Computed values

1. KNaLiAlH6 in F-43m: DD-PBE0 calculated band gap 4.68 eV
2. BiAsOS2 in Ima2: vdW-DF3-opt1 calculated band gap 0.70 eV
3. LaAlCO in R-3m: DFT (PBEsol) lowest optical phonon at the zone centre (negative if imaginary) 83.73 cm⁻¹
4. CaAlGa3O7 in P1, +1% [010] uniaxial strain: EV93 calculated smallest direct gap 3.548 eV
5. In3N2 in R-3m: vdW-DF3-opt1 volume 15.3 Å³/atom
6. MgTe in R3m: DFT (PBEsol) (remark: without LO-TO splitting) highest zone-center phonon frequency 270 cm-1
7. In2O3 in C2/m: DFT (LDA) volume 13.0 Å³/atom; vs observed: In2O3 (R-3c): volume 12.61 Å³/atom (diffraction)
8. PbRuF6 in R-3, fixed PbMnF6 cell: DFT (PBEsol) (remark: without LO-TO splitting) highest zone-center phonon frequency 590 cm-1
9. WRu4Al3 in I4/mmm: DFT (r2SCAN) lattice constant a 4.263 Å, lattice constant c 12.03 Å, density 10.16 g/cm³, mean distance to the nearest neighbour 2.594 Å
10. Y3LuZr2P6 in Amm2: rev-vdW-DF2 density of states within about 0.4 eV of the Fermi level 0.277 states/eV per atom
11. LaAlSeS in Pm, (001)-plane biaxial strain: +0.8%: DFT (PBEsol) lowest optical phonon at the zone centre (negative if imaginary) 113.3 cm⁻¹
12. Ga2AlBP4 in Amm2: r2SCAN+D4 (remark: doubtful) static dielectric constant 10.8
13. ScMnFe2Co2 in Imm2: hybrid DFT (HSE06) (remark: doubtful: it relaxed to a cell whose proportions differ from the given one's by over 8%) net magnetic moment 2.08 μB/atom
14. YScCu4 in C2/m: DFT (r2SCAN) elastic Debye temperature 271.7 K
15. CaZnSi2 in R-3m: hybrid DFT (HSE06) volume 20.2 Å³/atom
16. Hf3Se2Te4 in P-3m1: HSE03 density of states within about 0.2 eV of the Fermi level 0.183 states/eV per atom